orthorhombic La3Mg3Ni2Au [Pnma, orthorhombic], (011) facet, no spin by r2SCAN meta-GGA -> surface energy 0.97 J m⁻²
monoclinic LaHo2Ni2 [C2/m, monoclinic] by r2SCAN meta-GGA -> V/N 23.0 A^3/atom
monoclinic CoIrCl6 [C2/c, monoclinic] by r²SCAN+rVV10 -> V/N 20.9 A^3/atom
rhombohedral KZrSe2 [R-3m, rhombohedral], (10-14) facet by GGA-PBE -> surface energy 0.24 J m⁻²
tetragonal ThOsIrP2 [P4/nmm, tetragonal] by r2SCAN meta-GGA -> formation energy per atom -1.06 eV per atom
cubic CaLuRh2 [Fm-3m, cubic], (110) facet by r2SCAN meta-GGA -> E_vac − E_F 3.44 eV
CaY2Te4 [Fd-3m] by r2SCAN meta-GGA -> theoretical density 4.50 g/cm³, energy relative to the most stable decomposition products 75 meV/atom, E_coh per atom 4.46 eV per atom
ThGa2 [I41/amd] by GGA-PBE -> formation energy per atom -0.64 eV per atom [measured: formation enthalpy = -165.3 kJ/mol (298.15 K, high-temperature gallium solution calorimetry)]
SiO2: α-quartz with 1 F and 2 H added, in charge state −1, structure d65a73 by our DFT code (PBEsol) -> E − E_start -0.98 eV
Heusler Au2ZrIn [Fm-3m], (111) surface by r²SCAN+rVV10 -> E_vac − E_F 4.70 eV
monoclinic U2SiSb [C2/m, monoclinic] by r2SCAN meta-GGA -> theoretical density 9.75 g/cm³, E_coh per atom 5.03 eV per atom, electronic density of states at the Fermi level N(E_F) 0.331 per eV per atom
cubic Ca2NiCu [Fm-3m, cubic], (110) facet, no spin by r2SCAN meta-GGA -> E_vac − E_F 2.61 eV
Cs5GdO4 [Pbca] by r2SCAN meta-GGA (remark: the magnetic order is undecided) -> total magnetic moment per atom 0.70 μB per atom
trigonal RhSn4 [P3121, trigonal] by r2SCAN meta-GGA -> theoretical density 8.23 g/cm³, energy relative to the most stable decomposition products 25 meV/atom, E_coh per atom 3.92 eV per atom, electronic density of states at the Fermi level N(E_F) 0.35 per eV per atom
tetragonal Nd3Sc4Mg13 [P4mm, tetragonal] by r2SCAN meta-GGA (remark: 4f moments left out; the magnetic order is undecided) -> maximum local magnetic moment 0.36 μ_B, spontaneous magnetization 0.06 T, spin polarization ratio at the Fermi energy (absolute value) 19 %, magnetic energy difference ΔE = E_other − E_FM (lowest-energy other order) 1 meV per magnetic atom
Cl|Si2Ge1|CN at +0.5% strain with 8×10¹² holes per cm² by our DFT code (LDA, rigid bands) -> ΔE_g (Stark) -85 meV
trigonal InGaS3 [P-3m1, trigonal] by r²SCAN+rVV10 -> formation energy per atom -0.77 eV per atom
tetragonal ordered In0.5Al0.5I2 [I-4, tetragonal], (100) facet, atoms: as cut by HSE06, with the vacuum from r²SCAN+rVV10 -> HSE06 ionization potential 6.81 eV, HSE06 electron affinity 3.13 eV
ThGeS [P4/nmm] by r2SCAN meta-GGA -> formation energy per atom -1.57 eV per atom
GaN with Mg impurities at 10^19 cm⁻³, grown at 1400 °C under conditions corresponding to 1 on a scale from anion-poor (0) to anion-rich (1) by VASP (PBEsol with hybrid band edges) -> acceptor ionization energy 0.529 eV
rhombohedral TlAsO3 [R-3, rhombohedral] by vdW-DF3-opt2 -> total magnetic moment per atom 0.00 μB per atom
tetragonal Ba2CaPd2 [P4/mbm, tetragonal] by r2SCAN meta-GGA -> theoretical density 5.55 g/cm³, E_coh per atom 3.36 eV per atom, electronic density of states at the Fermi level N(E_F) 0.25 per eV per atom
crystal of ZnTe with phosphorus doping of 10^17.05 per cm³, thermally annealed at 400 °C following 900 °C growth at anion share 0.4 under hydrogen at 10^0 bar by HSE (33% exchange) defect energies with mass action -> log10 of the hole concentration in cm⁻³ 17.07, thermodynamic supersaturation -0.988 eV
tetragonal LuOCl [P4/nmm, tetragonal] by r²SCAN+D4 -> formation energy per atom -3.38 eV per atom [measured: LuOCl (phase not stated): formation enthalpy = -227 kcal/mol, or -3.28 eV/atom (298 K)]